Calculated properties

1. TaK$_{3}$Se$_{3}$Te (Cmc2$_{1}$): r2SCAN meta-GGA calculated E$_{g}$^dir 2.059 eV
2. Hf$_{3}$Si$_{2}$O$_{10}$ (R$\bar{3}$m), on the lattice of Hf3V2O10: GGA-PBEsol calculated VBM–CBM gap 2.1 eV
3. L12 Rh$_{3}$Ti, +3.6% biaxial strain in the (110) plane, other dimensions held: r2SCAN meta-GGA mean Fermi speed 3.836 10⁵ m/s, E$_{strain}$ 59.63 meV per atom, direction-averaged in-plane stress σ$_{ip}$ (positive for tension) 17.82 GPa
4. Pb$_{3}$Y (Pm$\bar{3}$m): WC lowest Γ-point phonon frequency excluding acoustic modes (imaginary reported as negative) 66.99 cm-1
5. C$_{8}$H$_{16}$N$_{2}$O$_{8}$S$_{2}$ (P$\bar{1}$), at 6 GPa: r²SCAN+D3(BJ) (remark: doubtful: the cell isn't fully relaxed) hole effective mass m$_{h}$* harmonically averaged over directions 5.578 m_0
6. L10 CuAu (P4/mmm), -4.5% biaxial strain in the (100) plane: optB88-vdW (remark: doubtful) E$_{strain}$ 12.97 meV per atom
7. C$_{4}$Br$_{2}$F$_{6}$Te (C2/c), at 3 GPa: rVV10 effective mass of electrons 3.40 m_0
8. Co$_{2}$PtCuO$_{4}$ (P2/m): r2SCAN meta-GGA volume 10 A^3/atom
9. PbHf$_{2}$C MAX phase: GGA-PBEsol volume 18 A^3/atom
10. Na$_{2}$O (P$\bar{3}$m1): MACE-MPA-0 (machine-learned potential) volume 18 A^3/atom; vs experiment: Na2O (Fm-3m): volume = 14.25 Å³/atom (diffraction)
11. Sc$_{4}$SiGeO$_{10}$ (I$\bar{4}$m2): rigid-ion Morse (force field) volume 13 A^3/atom
12. Ta2TiO6 (C2/m), C2/m order with 33% unlike pairs: r2SCAN meta-GGA net magnetization 0.1 μB/atom
13. GeN4SiZr (No. 74): GLLB-SC (remark: doubtful) hole effective mass m$_{h}$* harmonically averaged over directions 0.787 m_0
14. V$_{2}$Mg$_{3}$Se$_{8}$ (R$\bar{3}$m): HSE06 hybrid DFT ρ 4.105 g/cm3, average nearest-neighbour interatomic distance 2.322 Å, cell length a 7.352 Å, lattice constant c 20.91 Å, average distance from the Se site to the atoms in its nearest-neighbour shell 2.254 Å
15. Y4Po3Te (Pm-3m): optB88-vdW formation energy from the elements -1.1 eV atom⁻¹
16. HoOF (R$\bar{3}$m): HSE06 hybrid DFT calculated VBM–CBM gap 6.3 eV